compound; symmetry; case; theory; remark; result; lab value
Ge3C; P3m1; -; r2SCAN+D3(BJ); -; density of states within about 0.2 eV of the Fermi energy 0.142 states/eV per atom; -
VSSe; P3m1; +1.6% biaxial strain in the (0001) plane; r2SCAN+rVV10; -; "density of states within about 0.2 eV of the Fermi energy 0.388 states/eV per atom; spin polarization around the Fermi energy 56.83 %; highest spin magnetic moment among all atomic sites 1.235 μ_B"; -
MoAg; P4/mmm; -1.2% biaxial strain in the (001) plane; r2SCAN+rVV10; -; "density of states within about 0.2 eV of the Fermi energy 0.629 states/eV per atom; average Fermi velocity 6.240 10⁵ m/s"; -
Bi3InSc2; P-6m2; -; PBE; -; density of states within about 0.2 eV of the Fermi energy 0.516 states/eV per atom; -
NiIr2Si6; Immm; -; PBE; -; density of states within about 0.2 eV of the Fermi energy 0.253 states/eV per atom; -
Ni3Sb; P6_3/mmc; +1.5% biaxial strain in the (0001) plane; PBEsol+SOC; -; density of states within about 0.2 eV of the Fermi energy 0.831 states/eV per atom; -
ZnGePAs; P3m1; -; PBE; -; density of states within about 0.2 eV of the Fermi energy 0.096 states/eV per atom; -
NiCoRuSi6; P3m1; -1.5% biaxial strain in the (0001) plane; LDA; -; density of states within about 0.2 eV of the Fermi energy 0.374 states/eV per atom; -
V2MgCaP4; P4/mmm; -; PBEsol; -; "density of states within about 0.2 eV of the Fermi energy 0.770 states/eV per atom; spin polarization around the Fermi energy 71.82 %; highest spin magnetic moment among all atomic sites 1.283 μ_B"; -
Hf2NbTi2C5; R3m; -0.75% biaxial strain in the (0001) plane; PBE; -; "density of states within about 0.2 eV of the Fermi energy 0.233 states/eV per atom; E_strain 2.301 meV/atom; avg. in-plane stress (+ = tension) -4.262 GPa"; -
AlNi3C; Pm-3m; -; LDA; doubtful: the average over energy may be far from the value at the Fermi level itself, and can even change the other way; density of states within about 0.2 eV of the Fermi energy 0.409 states/eV per atom; -
HfMnGa2; Cmmm; on the lattice of TiMnGa2; PBE; -; "density of states within about 0.2 eV of the Fermi energy 0.544 states/eV per atom; spin polarization around the Fermi energy -4.31 %; highest spin magnetic moment among all atomic sites 2.209 μ_B"; -
InC; Fm-3m; -; optB88-vdW; -; "density of states within about 0.2 eV of the Fermi energy 0.553 states/eV per atom; average Fermi velocity 7.439 10⁵ m/s"; -
AlB2-type CrB2; P6/mmm; at 4 GPa; AM05; -; "density of states within about 0.2 eV of the Fermi energy 0.764 states/eV per atom; average Fermi velocity 3.019 10⁵ m/s; spin polarization around the Fermi energy 24.43 %; highest spin magnetic moment among all atomic sites 0.188 μ_B"; CrB2 (hexagonal C32 (AlB2-type), P6/mmm) at ambient pressure: ordered moment 0.5 μB (single crystal, for Cr, neutron scattering)
WC-type molybdenum mononitride; P-6m2; -; PBEsol; -; "density of states within about 0.2 eV of the Fermi energy 0.533 states/eV per atom; average Fermi velocity 6.389 10⁵ m/s"; -
β-tungsten monoboride; -; at 20 GPa; r²SCAN; -; "density of states within about 0.2 eV of the Fermi energy 0.350 states/eV per atom; average Fermi velocity 7.424 10⁵ m/s"; -
hcp Re; P63/mmc; -; PBEsol; -; density of states within about 0.2 eV of the Fermi energy 0.787 states/eV per atom; -
MnTe; Fm-3m; -; r²SCAN; -; "density of states within about 0.2 eV of the Fermi energy 0.186 states/eV per atom; average Fermi velocity 4.588 10⁵ m/s; spin polarization around the Fermi energy 59.51 %; highest spin magnetic moment among all atomic sites 4.601 μ_B"; MnTe (P63/mmc): ordered moment 4.35 μB (single crystal, for Mn, single-crystal neutron diffraction at 90 K)
rocksalt niobium carbide; Fm-3m; -; rSCAN; -; "density of states within about 0.2 eV of the Fermi energy 0.351 states/eV per atom; average Fermi velocity 8.475 10⁵ m/s"; -
NbMnAs2; P-3m1; -1% biaxial strain in the (0001) plane; PW91; -; "density of states within about 0.2 eV of the Fermi energy 0.571 states/eV per atom; average Fermi velocity 2.994 10⁵ m/s; spin polarization around the Fermi energy -20.01 %; highest spin magnetic moment among all atomic sites 2.195 μ_B"; -
NiCoSi4; P4/mmm; +2% biaxial strain in the (001) plane; PBEsol; -; "density of states within about 0.2 eV of the Fermi energy 0.175 states/eV per atom; E_strain 6.479 meV/atom; avg. in-plane stress (+ = tension) 4.124 GPa"; -
vanadium diboride; P6/mmm; on the lattice of NbB2; RPBE; -; "density of states within about 0.2 eV of the Fermi energy 0.586 states/eV per atom; average Fermi velocity 3.788 10⁵ m/s"; -
purple plague (AuAl2); Fm-3m; on the lattice of AuGa2; LDA; -; "density of states within about 0.2 eV of the Fermi energy 0.303 states/eV per atom; average Fermi velocity 11.00 10⁵ m/s"; -
L12 Pt3Ti; Pm-3m; -; PBEsol; doubtful; density of states within about 0.2 eV of the Fermi energy 0.380 states/eV per atom; -